Computed values

[HSE06] hexagonal SrAgBi [P63mc]: average volume per atom = 30.3 A^3/atom; vs experiment: SrAgBi (P63/mmc): volume 29.10 Å³/atom (diffraction)
[r2SCAN] rhombohedral HfZrWC2 [R3m]: average volume per atom = 13.7 A^3/atom
[HSE06] tetragonal Sc5Co4Pt [P4/mmm]: average volume per atom = 16.7 A^3/atom
[PBEsol] tetragonal ordered Na0.75Li0.25Cl0.75Br0.25 [P4/mmm]: average volume per atom = 21.8 A^3/atom